Computed values

Sb2STe2 (space group R3m, rhombohedral) by BLYP => hole eff. mass (directional harmonic avg.) 0.140 m_e
CoCuAl4 (space group P4/mmm, tetragonal), neutral Al antisite on the Cu site, 24-atom simulation cell, with respect to the elemental phases by GGA-PBEsol => formation enthalpy 1.1 eV
TiTaRuCo (space group P4mm, tetragonal), (110)-oriented surface, thickness t = 4.3 Å by GGA-PBEsol => density of states N(E) averaged over approximately E_F ± 0.2 eV 0.695 states/eV per atom, maximum spin magnetic moment on a single atom 0.000 μB
Zn2SnO4 (space group Pbam, orthorhombic) by MACE-MPA-0 (machine-learned potential) => V/N 12 Å³/atom
ilmenite-type MnNiO3, neutral Mn vacancy, periodic cell with 40 atoms by HSEsol => computed energy gap between occupied and unoccupied states 1.334 eV, net spin magnetization integrated over the cell 7 μB, maximum spin magnetic moment on a single atom 2.592 μB
Ta4VC5 (space group R-3m) by rSCAN => density of states N(E) averaged over approximately E_F ± 0.4 eV 0.369 states/eV per atom
BiSb3S6, sheet by HSE06@PBE (remark: doubtful) => VBM depth below vacuum 6.0 eV
AgO (space group P4_2/mmc, tetragonal), neutral H interstitial defect, periodic cell with 32 atoms by PBE+D4 => density of states N(E) averaged over approximately E_F ± 0.4 eV 0.482 states/eV per atom
Ga2AlAs3 (space group Imm2, orthorhombic), (010)-oriented surface, thickness t = 12.1 Å by PBE+D3(BJ) => VBM depth below vacuum 5.0 eV
FeNi2Pt (space group P4/mmm, tetragonal) by PET-OMat-S (machine-learned potential) => V/N 12 Å³/atom
TiWGe2Si2 (space group F222, orthorhombic), substitutional vanadium on the Ti site, dopant: V, 16.7% by GGA-PBEsol => density of states N(E) averaged over approximately E_F ± 0.4 eV 0.411 states/eV per atom
Al2TeSe, substitutional As on the Te site (site 3 of 3) in a sheet, dopant: As, 11.1% by PBE+D3(BJ) => net spin magnetization integrated over the cell 1 μB, maximum spin magnetic moment on a single atom 0.404 μB
InGa5N6 (space group R3, rhombohedral), neutral Ga vacancy (site 2 of 3), periodic cell with 24 atoms by optB88-vdW => net spin magnetization integrated over the cell 3 μB, maximum spin magnetic moment on a single atom 0.642 μB
orthorhombic NiGe (space group Pnma, orthorhombic), (100)-oriented surface, thickness t = 10.5 Å by PET-OMat-S (machine-learned potential) => specific surface energy 1.6 J/m^2
TiGeO4 (space group Cmmm, orthorhombic), (010)-oriented surface, thickness t = 9.6 Å by PBE0 => computed E_g 3.1 eV
CoCu (space group P-6m2), (11-20) surface, 8.6 Å film by PW91 => density of states N(E) averaged over approximately E_F ± 0.2 eV 1.084 states/eV per atom, maximum spin magnetic moment on a single atom 1.726 μB
GeSi13 (space group R3m, rhombohedral), neutral Si vacancy (site 10 of 13), 42-atom simulation cell, Si-rich chemical potentials by r²SCAN (remark: doubtful: it includes the strain energy of another functional's geometry) => formation enthalpy 4.0 eV
GeSb2SeTe3, neutral Te vacancy (next to 3 Ge and 3 Sb) in a sheet, 28-atom simulation cell, with respect to the elemental phases by GGA-PBEsol (remark: doubtful: it includes the strain energy of another functional's geometry) => formation enthalpy 1.7 eV
B1 ZrN by r²SCAN => Poisson's ratio ν_H in the Hill approximation 0.249, polycrystalline longitudinal sound velocity 8.110 km/s, polycrystalline shear wave velocity 4.690 km/s, Θ_D (elastic) 675.9 K [expt.: Poisson's ratio 0.25, Debye temperature 515 K (calorimetric, heat capacity)]
GaAlGeO5 (space group Pc, monoclinic), neutral Al vacancy (5-fold site), 32-atom simulation cell, with respect to the elemental phases by PET-OMat-S (machine-learned potential) => formation enthalpy 12.3 eV
In4AlP2As3 (space group C2, monoclinic), (100)-oriented surface, thickness t = 9.4 Å by GGA-PBEsol => specific surface energy 0.8 J/m^2
CuP2 (space group P2_1/c, monoclinic), (001)-oriented surface, thickness t = 10.3 Å by GGA-PBEsol => work function 5.3 eV
Sr3AlN3 (space group P63/m) by PET-OMat-S (machine-learned potential) => E_form -0.8 eV per atom
HfSn3Se8 (space group P2/m), sheet, 1 layer by PBE+D3(BJ) => average nearest-neighbor distance ⟨d_NN⟩ 2.706 Å, vertical height h between the lowest and highest atoms 3.243 Å, a 3.788 Å, lattice constant b 13.24 Å